Calculated properties

compound; symmetry; system; functional; remark; top zone-centre optical mode [1/cm]; expt.
Al2SeS; -; sheet; DFT-PBE; without LO-TO splitting; 465; -
HfIn; Pm-3m; -; DFT-PBEsol; without LO-TO splitting; 149; -
Ti₂Si₃C₅; P3m1; +0.5% uniaxial strain along [0001]; DFT-PBEsol; without LO-TO splitting; 845; -
Hf₃Si₃N₈; C2; -; MACE-MPA-0 (machine-learned potential); without LO-TO splitting; 856; -
TiW; Cmmm; +2.4% shear strain between [010] and [100]; DFT-PBE; without LO-TO splitting; 229; -
CsGeBrI₂; P4/mmm; -; rev-vdW-DF2; without LO-TO splitting; 63; -
Ta2CrN3; Immm; -; SevenNet-l3i5 (machine-learned potential); without LO-TO splitting; 632; -
Li₂SiO₃; Cmc2₁; -2.4% biaxial strain in the (100) plane; DFT (LDA); without LO-TO splitting; 1047; -
Cs₂LiAlH₆; Fm-3m; -; SevenNet-l3i5 (machine-learned potential); without LO-TO splitting; 1300; -
theta-TaN; P-6m2; -; PET-OMAD-S (machine-learned potential); without LO-TO splitting; 534; -
Y₂ScAlO₆; P-6m2; +1% biaxial strain in the (0001) plane, other dimensions held; MACE-MPA-0 (machine-learned potential); without LO-TO splitting; 807; -
LiBiO2; R-3m; -; DFT (LDA); without LO-TO splitting; 423; -
CsRbF2; P4/mmm; -; DFT-PBE; without LO-TO splitting; 160; -
Na2PbO2; C2/c; -; MACE-MPA-0 (machine-learned potential); without LO-TO splitting; 491; -
TiTaC₂; P4/mmm; -; DFT-PBE; without LO-TO splitting; 623; -
TiMoN₂; P-6m2; -; PET-OMat-S (machine-learned potential); without LO-TO splitting; 628; -
GaAlN₂; P3m1; -1.5% biaxial strain in the (0001) plane; DFT-PBEsol; without LO-TO splitting; 834; -
cubic InN; -; +2% biaxial strain in the (111) plane; DFT-PBE; without LO-TO splitting; 426; InN (F-43m): highest zone-centre phonon 457 cm⁻¹ (film, Raman scattering)
HfSSe; C2/m; +0.75% shear strain between [010] and [001]; PET-OMAD-S+D3(BJ) (machine-learned potential); without LO-TO splitting; 307; -
1T-PdTe₂; -; at 8 GPa; TPSS; without LO-TO splitting; 197; -
MoS₂; -; two-dimensional crystal, -0.5% uniaxial strain along a shortest lattice vector; non-SCC DFTB+LJ (tight binding); without LO-TO splitting; 728; -
GeSi₅; Imm2; -; revPBE; without LO-TO splitting; 488; -
Fe₄RhCo₃; P4/mmm; -; DFT-PBEsol; without LO-TO splitting; 302; -
TaWMo₂; P2/m; -; RPBE; without LO-TO splitting; 231; -
Ti3Ni3SiGe2; P-62m; -; PET-OMat-S (machine-learned potential); without LO-TO splitting; 365; -
Nb₂W₃; I4/mmm; -; PET-MAD-S 1.6 (machine-learned potential); without LO-TO splitting; 218; -
WMo; Cmmm; -2% biaxial strain in the (100) plane; DFT-PBE; without LO-TO splitting; 268; -
InWAs3; R-3c; -; PET-MAD-S 1.6 (machine-learned potential); without LO-TO splitting; 282; -
KAsTe2; P4/mbm; -; PET-MAD-S 1.6 (machine-learned potential); without LO-TO splitting; 177; -
Cs₂CuInI₆; Fm-3m; -; DFT-PBE; without LO-TO splitting; 111; -
rock-salt HfC; Fm-3m; -0.5% biaxial strain in the (001) plane; SevenNet-0 (machine-learned potential); without LO-TO splitting; 378; -
ZnHgSeTe; Pmm2; -; DFT-PBE; without LO-TO splitting; 172; -